Computed values

[r²SCAN+U] ZrRhMnO5 (Cc): calculated direct gap E_g^dir = 1.10 eV
[HSE06] SrI2-type CaCl2: calculated direct gap E_g^dir = 7.10 eV [experiment: CaCl2 (Pnnm): band gap = 10.5 eV (single crystal, XPS and quantum yield)]
[r²SCAN+rVV10] Y2Ge2N4Se (P-3): calculated direct gap E_g^dir = 2.87 eV
[HSE06] NdS2 (P21/c) (remark: 4f levels left out): calculated direct gap E_g^dir = 1.68 eV
[r²SCAN+U] CrSi2O5 (C2/m): calculated direct gap E_g^dir = 2.83 eV
[r²SCAN+D4] orthorhombic Bi5O7I: calculated direct gap E_g^dir = 3.29 eV
[r2SCAN] AlPO4 (C2/m): calculated direct gap E_g^dir = 6.00 eV
[HSE06] Y3ThSbO5 (Imm2): calculated direct gap E_g^dir = 0.21 eV
[HSE06] MgTe (I-43m): calculated direct gap E_g^dir = 3.62 eV, calculated E_g (with SOC) = 3.19 eV [experiment: MgTe (F-43m): band gap = 3.67 eV (2 K); MgTe (zincblende, F-43m): band gap = 3.4 eV (direct, low temperature)]
[r2SCAN] WLaSr3N5 (P21/c): calculated direct gap E_g^dir = 2.04 eV
[r²SCAN+rVV10] La2SnO4 (C2/c): calculated direct gap E_g^dir = 2.61 eV
[r²SCAN+rVV10] PbSrAs2 (I-42d): calculated direct gap E_g^dir = 0.06 eV
[r²SCAN+U] Fe3O4 (Cc): calculated direct gap E_g^dir = 1.10 eV
[HSE06] LiNbO3-type ScFeO3: calculated direct gap E_g^dir = 4.11 eV, volumetric mass density = 4.57 g/cc, E_compound − E_competing phases = 31 meV/atom
[r2SCAN] Sr5As2O2 (Pbam): calculated direct gap E_g^dir = 1.67 eV
[r²SCANh] Cs7CNBr6 (R3): calculated direct gap E_g^dir = 5.97 eV, volumetric mass density = 4.24 g/cc, E_compound − E_competing phases = 21 meV/atom
[r2SCAN] VCa5P4 (P21/m): calculated direct gap E_g^dir = 0.56 eV
[r2SCAN] ZrCaSe3 (C2/m): calculated direct gap E_g^dir = 1.22 eV
[r2SCAN] In2Mg2BaN4 (C2/m): calculated direct gap E_g^dir = 1.38 eV
[r²SCAN+rVV10] Al(C2N3)(CN2) (Cmcm): calculated direct gap E_g^dir = 3.19 eV
[HSE06] Li2GeIrO6 (P2221): calculated direct gap E_g^dir = 1.90 eV
[HSE06] Mn3Li2Si3O10 (C2/c): calculated direct gap E_g^dir = 4.33 eV, volumetric mass density = 3.47 g/cc, E_compound − E_competing phases = 20 meV/atom
[HSE06] BiCs5H2 (Cmmm): calculated direct gap E_g^dir = 0.99 eV
[HSE06] FrMoO3F (P41): calculated direct gap E_g^dir = 4.65 eV
[r2SCAN] HfBa2OS3 (Pnnm): calculated direct gap E_g^dir = 2.04 eV
[HSE06] Mn2Sc2O7 (Fd-3m): calculated direct gap E_g^dir = 2.95 eV
[HSE06] Rb2ScSbSe4 (R-3m): calculated direct gap E_g^dir = 2.03 eV
[r²SCANh] TlCsGe2Te3 (P213): calculated direct gap E_g^dir = 2.01 eV, calculated E_g (with SOC) = 1.76 eV, volumetric mass density = 5.44 g/cc, E_compound − E_competing phases = 88 meV/atom
[r²SCAN+rVV10] AlCd4PTe4 (P21): calculated direct gap E_g^dir = 1.18 eV
[r²SCAN+U] TaMnBaO5 (C2/m): calculated direct gap E_g^dir = 0.84 eV
[HSE06] Mn5Co2S8 (Cm): calculated direct gap E_g^dir = 1.38 eV
[HSE06] PbGe2O6 (Pbcn): calculated direct gap E_g^dir = 2.26 eV